Computed values

| formula | symmetry | case | theory | remark | result | measured |
|---|---|---|---|---|---|---|
| tetragonal MgPt5Al2 | I4/mmm, tetragonal | - | DFT (r2SCAN) | - | density of states N(E) averaged over approximately E_F ± 0.2 eV 0.295 states/eV per atom | - |
| ferroelectric lithium tantalate | R3c, rhombohedral | -1% [1-100] uniaxial strain | PET-OMAD-S (machine-learned potential) | - | average volume per atom 10.4 Å³/atom | unstrained LiTaO3 (R3c): volume = 10.57 Å³/atom (293 K, diffraction) |
| γ-brass Cu9In4 | - | under 5 GPa | DFT-PBEsol | - | lattice parameter a 8.938 Å; mass density 9.592 g cm⁻³; mean nearest-neighbour (NN) spacing 2.519 Å; shortest Cu–neighbor distance in the first coordination shell 2.450 Å; maximum distance from Cu to its first-shell neighbors 3.171 Å; volumetric strain -3.557 % | Cu9In4 (cubic, P-43m) at ambient pressure: a = 9.097 Å |
| monoclinic C16H11BrO | P21/c, monoclinic | under 1.5 GPa | DD-PBE0+SOC | - | theoretical direct gap E_g,dir 3.449 eV | - |
| tetragonal V2NbCo3 | P4/mmm, tetragonal | - | DFT-PBEsol | - | transverse sound velocity v_t of the polycrystalline aggregate 2.909 km/s; Debye temperature Θ_D from the average sound velocity 423.0 K | - |
| NiPt | Amm2 | - | optPBE-vdW | - | density of states N(E) averaged over approximately E_F ± 0.2 eV 1.646 states/eV per atom; spin polarization near E_F -62.26 %; maximum site-projected spin moment 0.781 μB | Ni0.5Pt0.5 (alloy, Fm-3m): ordered moment = 0.28 μB (for Ni, magnetic diffuse neutron scattering) |
| cubic Ba2PbTiO6 | Fm-3m, cubic | under biaxial strain of +1% in the (001) plane | PET-OMAD-S (machine-learned potential) | - | average volume per atom 14.2 Å³/atom | - |
| TiCu2 | Cmcm | +1.5% uniaxial strain along [001] | EAM (force field) | doubtful: it relaxed to a cell whose proportions differ from the given one's by over 8% | E_strain 1.059 meV/atom; σ (uniaxial, tension positive) 1.696 GPa | - |
| cubic TaIrCoZn | F-43m, cubic | - | rMS-RPBEl | - | density of states N(E) averaged over approximately E_F ± 0.2 eV 0.301 states/eV per atom; Fermi-surface average of v_F 4.170 10⁵ m/s; spin polarization near E_F 90.64 %; maximum site-projected spin moment 1.208 μB | - |
| orthorhombic Ni3Cu2Zn3 | Immm, orthorhombic | under biaxial strain of +1.5% in the (001) plane | SOGGA | - | density of states N(E) averaged over approximately E_F ± 0.2 eV 0.402 states/eV per atom | - |
| NaCl-type neptunium monotelluride | - | - | DFT-PBEsol | - | magnetization M 2.24 Bohr magnetons per atom | - |
| monoclinic TeO2 (tellurium dioxide) | C2/c, monoclinic | applied [100]–[010] shear of +3% | r²SCAN+rVV10 | - | average electron effective mass 0.48 m_0 | - |
| monoclinic La3B2C2N2 | C2/m, monoclinic | under biaxial strain of +1% in the (100) plane | DFT (r2SCAN) | - | average volume per atom 16.1 Å³/atom | - |
| C14H18Br2N2Pd | P-1 | - | r²SCAN+D3(BJ) | - | maximum distance from C to its first-shell neighbors 1.490 Å | - |
| rhombohedral V3IrNi3Si5 | R3m, rhombohedral | - | MACE-MPA-0 (machine-learned potential) | - | average volume per atom 14.2 Å³/atom | - |
| rhombohedral Si5GeSn4 | R3m, rhombohedral | - | hybrid DFT (HSE06) | doubtful | theoretical E_g 0.30 eV | - |